compound, space group, method, remark, result, lab value
high-temperature GeS2, -, r2SCAN0, -, cell parameter a 6.760 Å; unit-cell parameter b 16.230 Å; length of lattice vector c 12.219 Å; β angle 91.09 °, "a = 6.695, b = 16.037, c = 11.423 Å (monoclinic layered, single crystal, 300 K, single-crystal X-ray diffraction, on the paper's own axes)"
PrB6, Pm-3m, revPBE+D3, -, heat of formation -0.50 eV atom⁻¹, -
YAl2, Fd-3m, GGA-PBE, -, elastic modulus C33 172 GPa; elastic modulus C44 56.3 GPa; elastic modulus C66 56.3 GPa, -
ZrB12, Fm-3m, r2SCANh, -, average volume per atom 7.7 Å^3/atom, "volume 7.81 Å³/atom (140 K, diffraction)"
calcite-type FeCO3, -, "PBE, Reuss's bound, as under hydrostatic pressure", -, bulk modulus K 103 GPa, bulk modulus 117 GPa
A15 V3Si, Pm-3n, "PET-OMATPES (a learned potential that was trained on r2SCAN), at its own relaxed structure and not DFT's", -, average volume per atom 12.8 Å^3/atom, volume 13.24 Å³/atom (diffraction)
Lu7CsS11, Cmce, r2SCANh, -, heat of formation -2.35 eV atom⁻¹, -
monoclinic WO2, P2_1/c, DFT-LDA, -, average volume per atom 10.8 Å^3/atom, volume 11.09 Å³/atom (diffraction)
Heusler AlTaNi2, -, r2SCANh, -, cell parameter a 5.921 Å, a = 5.949 Å (Cu2MnAl type)
Re2C, P63/mmc, r2SCAN+rVV10, -, elastic modulus C33 1012 GPa; elastic modulus C44 272 GPa; elastic modulus C66 271 GPa, -
wurtzite ZnS, -, r²SCAN, -, high-frequency relative permittivity 5.31, "ZnS (cubic, F-43m): electronic permittivity 5.13"
olivine-type MgLiPO4, -, PBE+D3, "of the electrons alone, at long wavelengths", refractive index 1.65; Δn 0.0217, -